{"compound": "Ca2AuCu", "space_group": "P4/mmm", "method": "optPBE-vdW", "average volume per atom [A^3/atom]": 23.4}
{"compound": "CoCu5", "space_group": "P4/mmm", "system": "+2.25% uniaxial strain along [001]", "method": "PBEsol", "average volume per atom [A^3/atom]": 11.2}
{"compound": "LaZnAsN", "space_group": "R3m", "method": "HSEsol+SOC", "average volume per atom [A^3/atom]": 20.4}
{"compound": "CaPtP", "space_group": "I41md", "method": "r2SCAN", "average volume per atom [A^3/atom]": 19.5}
{"compound": "BSi2As", "space_group": "I-42d", "system": "+0.75% biaxial strain in the (001) plane", "method": "r2SCAN", "average volume per atom [A^3/atom]": 16.4}
{"compound": "TiNbSe4", "space_group": "P2/m", "system": "-1% biaxial strain in the (001) plane", "method": "HSE06+D3(BJ)", "average volume per atom [A^3/atom]": 19.7}
{"compound": "Na2CaSnSTe3", "space_group": "Cm", "system": "+1% biaxial strain in the (100) plane", "method": "PBEsol", "average volume per atom [A^3/atom]": 36.6}
{"compound": "SrLaAg2Si2", "space_group": "P-3m1", "method": "r2SCAN", "average volume per atom [A^3/atom]": 24.4}
{"compound": "TiNb4", "space_group": "R-3m", "method": "PBEsol", "average volume per atom [A^3/atom]": 17.3}
{"compound": "Al5Sb3As2", "space_group": "Cm", "system": "+1.5% biaxial strain in the (001) plane", "method": "PBEsol", "average volume per atom [A^3/atom]": 26.9}
{"compound": "K2CaGeO4", "space_group": "I-4", "method": "r2SCAN", "average volume per atom [A^3/atom]": 17.4}
{"compound": "Cs2CdH4", "space_group": "I4/mmm", "method": "PBEsol", "average volume per atom [A^3/atom]": 19.4}
{"compound": "Fe3Ir4Ga", "space_group": "P4/mmm", "method": "SevenNet-0 (machine-learned potential)", "remark": "doubtful: it relaxed to a cell whose proportions differ from the given one's by over 8%", "average volume per atom [A^3/atom]": 13.7}
{"compound": "ScTiV2P2", "space_group": "I4mm", "method": "OFR2", "average volume per atom [A^3/atom]": 14.3}
{"compound": "In5As2Sb3", "space_group": "Imm2", "system": "-4.5% biaxial strain in the (001) plane", "method": "PBEsol", "average volume per atom [A^3/atom]": 30.5}
{"compound": "MgLa2SnO6", "space_group": "R-3", "system": "+0.8% uniaxial strain along [0001]", "method": "optPBE-vdW", "average volume per atom [A^3/atom]": 13.3}
{"compound": "Ge3C", "space_group": "P-3m1", "method": "PET-OMat-S (machine-learned potential)", "average volume per atom [A^3/atom]": 18.0}
{"compound": "Ga5PAsSb3", "space_group": "R3m", "system": "+0.8% biaxial strain in the (10-10) plane", "method": "r2SCAN", "average volume per atom [A^3/atom]": 26.1}
{"compound": "Sb2Te3", "space_group": "Fdd2", "method": "HSE06", "average volume per atom [A^3/atom]": 35.3, "lab value": "Sb2Te3 (R-3m): volume = 31.24 Å³/atom (diffraction)"}
{"compound": "TaWSe3Te", "space_group": "P3m1", "method": "r2SCAN+D3(BJ)", "average volume per atom [A^3/atom]": 22.5}
{"compound": "Li2MgCd", "space_group": "Fm-3m", "method": "PET-OMAD-S (machine-learned potential)", "average volume per atom [A^3/atom]": 18.0}
{"compound": "NiBiSe", "space_group": "Pmn21", "method": "rVV10", "average volume per atom [A^3/atom]": 22.0}
{"compound": "Ba3PtO4", "space_group": "I4/mmm", "method": "PET-OMat-S+D3(BJ) (machine-learned potential)", "average volume per atom [A^3/atom]": 18.4}
{"compound": "LiScPb2O6", "space_group": "R3", "system": "+0.8% uniaxial strain along [11-20]", "method": "r2SCAN", "average volume per atom [A^3/atom]": 12.6}